Calculated properties

- ordered Ta₁.₅Nb₁.₅Sn (space group No. 25): DFT-PBEsol lattice constant a 5.201 Å, lattice constant b 5.321 Å, lattice constant c 5.257 Å, density 12.09 g/cm³, mean distance to the nearest neighbour 2.667 Å, shortest distance from Nb to its first shell of neighbours 2.549 Å
- Ca₂Ti₄V₂O₁₃ (space group No. 12): PBE+U lattice constant a 15.02 Å, lattice constant b 3.761 Å, lattice constant c 9.415 Å, β of the conventional cell 98.90 °
- Al₂GaBAs₄ (space group No. 111), biaxially strained by +2.4% in the (001) plane: DFT-PBEsol lattice constant a 5.574 Å, lattice constant c 5.368 Å, density 4.322 g/cm³, mean distance to the nearest neighbour 2.281 Å, shortest distance from B to its first shell of neighbours 2.171 Å, longest distance from B to its first shell of neighbours 2.171 Å
- MgCd₂CoO₄ (space group No. 8): DFT-PBEsol lattice constant a 5.830 Å, lattice constant b 3.373 Å, lattice constant c 11.14 Å, density 5.640 g/cm³, mean distance to the nearest neighbour 2.018 Å, β of the conventional cell 90.22 °
- ZrCr₃N₄ (space group No. 65), at 6 GPa: DFT-PBE lattice constant a 5.943 Å, lattice constant b 8.484 Å, lattice constant c 3.052 Å, density 6.545 g/cm³, mean distance to the nearest neighbour 2.085 Å, shortest distance from N to its first shell of neighbours 2.037 Å
- MnCoTe₂S₂ (space group No. 6), biaxially strained by +3.6% in the (001) plane: DFT-PBE (remark: doubtful) lattice constant a 5.248 Å, lattice constant b 3.805 Å, lattice constant c 5.959 Å, density 6.046 g/cm³, mean distance to the nearest neighbour 2.399 Å, shortest distance from S to its first shell of neighbours 2.297 Å
- ZrGeTe (space group P4/nmm): PBE+D3(BJ) lattice constant a 3.849 Å, lattice constant c 8.493 Å, density 7.694 g/cm³, mean distance to the nearest neighbour 2.841 Å, shortest distance from Te to its first shell of neighbours 2.941 Å, longest distance from Te to its first shell of neighbours 3.394 Å [observed: a = 3.866, c = 8.599 Å (diffraction), density 7.51 g/cm³ (tetragonal, directly measured, not X-ray)]
- Cu2ZnSnSe4 (space group I-42m), -0.8% biaxial strain in the (001) plane: DFT-PBEsol lattice constant a 5.620 Å, lattice constant c 11.45 Å, density 5.761 g/cm³, mean distance to the nearest neighbour 2.417 Å, shortest distance from Zn to its first shell of neighbours 2.453 Å, longest distance from Zn to its first shell of neighbours 2.453 Å [observed: unstrained Cu2ZnSnSe4 (stannite, I-42m): a = 5.688, c = 11.341 Å (300 K), density 5.67 g/cm³ (298 K)]
- Fe₅CdO₈ (space group No. 216), at 3 GPa: DFT-PBE lattice constant a 8.574 Å, density 5.477 g/cm³, mean distance to the nearest neighbour 1.987 Å, shortest distance from Cd to its first shell of neighbours 2.102 Å, longest distance from Cd to its first shell of neighbours 2.102 Å, change in volume -1.827 %
- ZrTi3Si2Ge2 (space group Pm), -0.8% biaxial strain in the (010) plane: DFT-r2SCAN lattice constant a 5.103 Å, lattice constant b 3.700 Å, lattice constant c 7.218 Å, density 5.675 g/cm³, mean distance to the nearest neighbour 2.538 Å, shortest distance from Zr to its first shell of neighbours 2.634 Å
- CsKMgSe₂ (space group No. 115), at 4.5 GPa: DFT-r2SCAN lattice constant a 4.634 Å, lattice constant c 6.997 Å, density 3.915 g/cm³, mean distance to the nearest neighbour 2.871 Å, shortest distance from K to its first shell of neighbours 3.241 Å, longest distance from K to its first shell of neighbours 3.277 Å
- ordered Ga₀.₅Al₀.₅As₀.₅Sb₀.₅ (space group No. 156): DFT-PBE lattice constant a 4.229 Å, lattice constant c 20.73 Å, density 4.553 g/cm³, mean distance to the nearest neighbour 2.556 Å, shortest distance from Al to its first shell of neighbours 2.492 Å, longest distance from Al to its first shell of neighbours 2.691 Å
- DyCoGa (space group No. 62): DFT-PBE lattice constant a 7.049 Å, lattice constant b 4.416 Å, lattice constant c 6.843 Å
- BaSrCaMgSi2O8 (space group P3m1), -3% uniaxial strain along [0001]: DFT-PBE lattice constant a 5.565 Å, lattice constant c 6.769 Å, density 4.331 g/cm³, mean distance to the nearest neighbour 1.835 Å, shortest distance from Si to its first shell of neighbours 1.597 Å, longest distance from Si to its first shell of neighbours 1.656 Å
- CaMgMn2Bi4 (space group Pmm2), at 2 GPa: DFT-PBEsol lattice constant a 4.400 Å, lattice constant b 4.403 Å, lattice constant c 9.844 Å, density 8.795 g/cm³, mean distance to the nearest neighbour 2.948 Å, shortest distance from Mg to its first shell of neighbours 3.117 Å
- LiTaO3 (space group C2/c): DFT-PBE lattice constant a 5.611 Å, lattice constant b 8.872 Å, lattice constant c 9.983 Å, density 6.318 g/cm³, mean distance to the nearest neighbour 1.974 Å, β of the conventional cell 93.56 ° [observed: LiTaO3 (R3c): density 7450 kg/m³ (single crystal, trigonal 3m)]
- ordered Ga₀.₇₅Al₀.₁₂₅In₀.₁₂₅P (space group No. 6), uniaxial [010] strain of +1.6%: DFT-PBE lattice constant a 6.774 Å, lattice constant b 3.996 Å, lattice constant c 13.03 Å, density 3.866 g/cm³, mean distance to the nearest neighbour 2.390 Å, shortest distance from In to its first shell of neighbours 2.513 Å
- WCrCN (space group I-4m2), at 4 GPa: DFT-PBEsol lattice constant a 4.194 Å, lattice constant c 8.427 Å, density 11.73 g/cm³, mean distance to the nearest neighbour 2.055 Å, shortest distance from C to its first shell of neighbours 2.041 Å, longest distance from C to its first shell of neighbours 2.173 Å
- TaPt₃S₆Se₂ (space group No. 10), biaxially strained by -1% in the (100) plane: PBE+D3(BJ) lattice constant a 5.294 Å, lattice constant b 3.527 Å, lattice constant c 12.08 Å, density 8.221 g/cm³, mean distance to the nearest neighbour 2.425 Å, shortest distance from Pt to its first shell of neighbours 2.374 Å
- YTaCu2Si4 (space group P4mm): DFT-PBEsol lattice constant a 3.632 Å, lattice constant c 9.370 Å, density 6.842 g/cm³, mean distance to the nearest neighbour 2.511 Å
- Bi3SbTe6 (space group R3m), -1% biaxial strain in the (0001) plane: r2SCAN+D3(BJ) lattice constant a 4.322 Å, lattice constant c 63.20 Å, density 7.380 g/cm³, mean distance to the nearest neighbour 3.070 Å, shortest distance from Te to its first shell of neighbours 3.003 Å, longest distance from Te to its first shell of neighbours 3.243 Å
- ordered Ba₀.₅Sr₀.₅TiO₃ (space group No. 99), biaxially strained by +1.5% in the (001) plane: DFT-PBEsol lattice constant a 3.988 Å, lattice constant c 7.830 Å, density 5.556 g/cm³, mean distance to the nearest neighbour 2.102 Å, shortest distance from Sr to its first shell of neighbours 2.714 Å, longest distance from Sr to its first shell of neighbours 2.820 Å
- AlSc₃O₆ (space group No. 146), uniaxial [0001] strain of +1.5%: DFT-PBE lattice constant a 5.215 Å, lattice constant c 14.18 Å, density 3.846 g/cm³, mean distance to the nearest neighbour 1.995 Å, shortest distance from Sc to its first shell of neighbours 2.043 Å, longest distance from Sc to its first shell of neighbours 2.234 Å
- V₂Cr₂TlO₁₀ (space group No. 12): PBE+U lattice constant a 11.56 Å, lattice constant b 3.800 Å, lattice constant c 9.523 Å, β of the conventional cell 94.90 °